Computed values

formula & space group & system & theory & remark & result & observed \\
\hline
(001)-oriented Sc$_{7}$Ir$_{2}$S$_{2}$ surface & Imm2 & - & r²SCAN+rVV10 & - & surface energy γ 1.32 J/m2 & - \\
(01$\bar{1}$8)-oriented ordered YSe$_{0.75}$S$_{0.25}$ surface & R$\bar{3}$m & - & r2SCAN meta-GGA & - & surface energy γ 0.57 J/m2 & - \\
(211)-oriented PbLa$_{2}$Se$_{4}$ surface & I$\bar{4}$2d & - & r²SCAN+rVV10 & - & surface energy γ 0.72 J/m2 & - \\
Li$_{3}$Ir & Fm$\bar{3}$m & - & r2SCAN meta-GGA & - & ΔE$_{f}$ 0.07 eV per atom & - \\
(001)-oriented stannite copper cadmium tin selenide surface & - & - & r2SCAN meta-GGA & - & VBM depth below vacuum 5.02 eV & - \\
Cu$_{16}$FeIn$_{7}$O$_{32}$ & C2 & - & r²SCAN+U & - & bulk modulus K 170 GPa & - \\
Rh4Be3Si & I4/mmm & (112) surface & r2SCAN meta-GGA & - & surface energy γ 2.61 J/m2 & - \\
La$_{11}$Rh$_{4}$Ga$_{9}$ & Cmmm & - & r2SCAN meta-GGA & - & V/N 24.9 A^3/atom & - \\
BeZnSi$_{2}$As$_{4}$ & I$\bar{4}$ & - & HSE06 hybrid DFT & - & calculated band gap 1.74 eV & - \\
Li$_{16}$Mn$_{7}$TiTe$_{8}$O$_{48}$ & R3 & - & r²SCAN+U & - & elastic shear modulus 117 GPa; tensile modulus 281 GPa & - \\
(010)-oriented Cu$_{3}$Sn surface & Cmcm & - & r2SCAN meta-GGA & - & E$_{ad}$ of F using r²SCAN -0.206 eV & - \\
Dy$_{2}$Ni$_{2}$Hg & Cmmm & - & r2SCAN meta-GGA & - & ρ$_{calc}$ 10.86 g/cm³; energy relative to competing phases -24 meV/atom; DOS at the Fermi level 0.62 per eV per atom & - \\
Ti$_{2}$N (dititanium nitride) & Fd$\bar{3}$m & - & r2SCAN meta-GGA & - & V/N 12.3 A^3/atom & Ti2N (I41/amd): volume 12.58 Å³/atom (diffraction) \\
MgIn16Ge7Te32 & I-4 & (100) surface & r2SCAN meta-GGA & perhaps lowered by a distortion & surface energy γ 0.25 J/m2 & - \\
BaMg$_{28}$CdZn$_{2}$O$_{32}$ & I4/mmm & - & r²SCANh & - & V/N 9.9 A^3/atom & - \\
LiTi$_{16}$C$_{8}$As$_{7}$ & P$\bar{6}$m2 & - & r2SCAN meta-GGA & the magnetic order is undecided & net spin moment 0.04 μB per atom & - \\